First-principles data

Formula	Symmetry	System	Method	Result	measured
SrAuSbTe3 (010) surface	P2_1/m, no. 11	film thickness 6.6 Å	DFT-HSE06	calculated min. direct gap 1.311 eV	-
Pb3Zn2S5 (lead zinc sulfide)	C2/m, no. 12	(010) surface, film thickness 6.1 Å	DFT-HSE06	calculated min. direct gap 1.466 eV	-
Al2SbBi	-	(110) thin film, film thickness ~9 Å	HISS	calculated min. direct gap 1.787 eV	-
GaS2 (gallium sulfide)	P-1, no. 2	-	PBEsol+D3	calculated min. direct gap 0.979 eV	-
FrTlCl3 (francium thallium chloride)	Fm-3m, no. 225	-	DFT-HSE06	calculated min. direct gap 2.680 eV; directional harmonic mean hole mass ⟨1/mh*⟩⁻¹ 0.578 mₑ	-
B2NP (110) surface	Pmc2_1, no. 26	film thickness 12.5 Å	DFT-HSE06	calculated min. direct gap 2.082 eV	-
RbKCaH4	I4mm	(100) surface, 8.8 Å film	HSE12s	calculated min. direct gap 4.083 eV	-
Al5NAs4 (010) surface	Cm, no. 8	film thickness 5.8 Å	HISS	calculated min. direct gap 1.433 eV	-
ordered Hf0.8Zr0.2S2	C2/m, no. 12	atomically thin sheet, 2-layer-thick film	r2SCAN-L	calculated min. direct gap 1.449 eV	-
CaCuO2 (calcium copper oxide)	Cmcm, no. 63	(001) surface, film thickness 7.7 Å	DFT-HSE06	calculated min. direct gap 1.272 eV	-
Sr2AsI	-	(11-20) film, about 9 Å thick (on the ordered crystal's own axes)	GW (G₀W₀@r2SCAN)	calculated min. direct gap 2.440 eV	-
Cs2RbScF6 (cesium rubidium scandium fluoride)	Fm-3m, no. 225	-	HISS+SOC	calculated min. direct gap 9.729 eV	-
Ba2SnTe3	P-3m1	-	DFT (LDA)	calculated min. direct gap 1.319 eV	-
ordered In0.5Ga0.5P (11-20) surface	R-3m, no. 166	film thickness 8.0 Å	DFT-PBEsol	calculated min. direct gap 0.957 eV	bulk In0.5Ga0.5P (alloy, F-43m): band gap = 1.9 eV (298 K, direct, random alloy (disordered Ga/In))
GaAl2N3 (gallium aluminum nitride)	-	(010) thin film, t_film ≈ 14 Å, surface ∥ parent {110}_cubic, outermost Al → Sc	DFT-HSE06	calculated min. direct gap 3.226 eV	-
ordered In0.8Ga0.2As (11-20) surface	R3m, no. 160	film thickness 8.5 Å	LAK	calculated min. direct gap 1.381 eV	In0.8Ga0.2As (alloy, zinc blende, F-43m): band gap = 0.52 eV (film, 300 K, photoluminescence)